At the PET-OMat-S (machine-learned potential) level, Fe3Ru3Lu2Si4 (P2/m) shows a lowest Γ-point phonon frequency excluding acoustic modes (imaginary reported as negative) of -43.27 cm-1.
According to PBE, InGaAsBi (Pmm2) ((100) biaxial strain, ε∥ = +2.4%, ε⊥ = 0) has a D(E) averaged from about 0.2 eV below to about 0.2 eV above EF of 0.156 states/eV per atom, a strain energy per atom of 9.762 meV per atom and a half-trace of the in-plane stress tensor (compression negative) of 1.950 GPa.
At the SevenNet-l3i5 (machine-learned potential) level, GeTeO4 (Cmmm) (remark: without LO-TO splitting) shows a highest optical phonon frequency at Γ of 622 cm-1.
At the PET-OMat-S (machine-learned potential) level, Ag2PtCeMg4 (R-3m) (-1.5% uniaxial strain parallel to [11-20]) shows a volume per atom of 22.4 Å³ per atom.
According to r²SCAN+rVV10, In2ZnCoLi4 (R3m) has a D(E) averaged from about 0.2 eV below to about 0.2 eV above EF of 0.426 states/eV per atom.
At the LAK level, layered perovskite Sr2MoO4 (I4/mmm) (at 2 GPa) shows a volume per atom of 14.3 Å³ per atom.
At the r²SCAN level, CoB (Pnma) shows a volume per atom of 7.6 Å³ per atom. Experimentally, it has a volume of 7.86 Å³/atom (diffraction).
According to AM05, YLa5O9 (P3m1) has a formation energy of -3.49 eV/atom.
According to r²SCAN, Mg6CdZnO8 (C2/m) (+2.25% uniaxial strain along [100]) has a theoretical bandgap energy of 3.03 eV.
At the LDA (VWN) level, MoSnS4 (P-6m2) (under biaxial strain of +1% in the (0001) plane) shows a theoretical bandgap energy of 0.00 eV.
According to GFN1-xTB (tight binding), GeSi2 (Cm) (-0.8% uniaxial strain parallel to [010]) has a strain energy per atom of 0.523 meV per atom and a uniaxial tensile stress (negative in compression) of -0.837 GPa.
According to rev-vdW-DF2, Cr4OSe3Cl4 (Pmm2) (in the unit cell of Cr4OS3Cl4) has an average nearest-neighbor distance of 2.299 Å and an average distance from the Se site to its 4 nearest neighbors of 2.434 Å.
According to r²SCAN, a sheet of Sn2SSe3 has an IP of 6.34 eV.
According to r²SCAN, a 2D sheet of TiZrPtS6 (in the unit cell of HfZrTiS6) has an IP of 6.68 eV.
According to TPSS, AgNa2I3 (P-3m1) has an average electron effective mass of 0.25 m_e.
At the rVV10 level, SiP (C2/m) shows a volume per atom of 20.9 Å³ per atom. Experiment gives SiP (Cmc21) a volume of 20.64 Å³/atom (293 K, diffraction).
At the r²SCAN level, a sheet of Ga6Te3Se2S (+6% uniaxial strain along a shortest lattice vector) shows a theoretical bandgap energy of 1.31 eV.
At the SevenNet-0 (machine-learned potential) level, Co3RuSi4 (R3) (-3% uniaxial strain parallel to [1-100]) shows a strain energy per atom of 6.461 meV per atom and a uniaxial tensile stress (negative in compression) of -6.180 GPa.
At the PBEsol level, Zr2HfO6 (Immm) (at a pressure of 3 GPa) shows a longest center-to-vertex distance in the Zr coordination polyhedron of 2.188 Å and a volumetric strain of -1.114 %.
At the HSE06 level, β-Si3N4 (P63/m) (under biaxial strain of +1.2% in the (0001) plane) shows a theoretical Eg (direct) of 6.096 eV. Experimentally, unstrained Si3N4 (γ, spinel, Fd-3m) has a band gap of 5.05 eV.
At the PBEsol level, ZrSrO2Se (P4/mmm) shows a volume per atom of 18.6 Å³ per atom.
At the vdW-DF-C09 level, a 2D sheet of LaLuTe6 (isotropic in-plane strain of +0.75%) shows a theoretical bandgap energy of 0.00 eV.
At the PBE level, Hf3TiO8 (P2/m) (at 3 GPa) shows a lattice constant a of 4.771 Å, a b lattice parameter of 3.165 Å, a unit-cell edge length c of 9.549 Å, a ρ_calc of 8.193 g/cm3 and an average nearest-neighbor distance of 2.035 Å.
According to LDA, Cs2Nb2I3Br3 (Amm2) (-1% biaxial strain in the (001) plane) has a volume per atom of 32.0 Å³ per atom.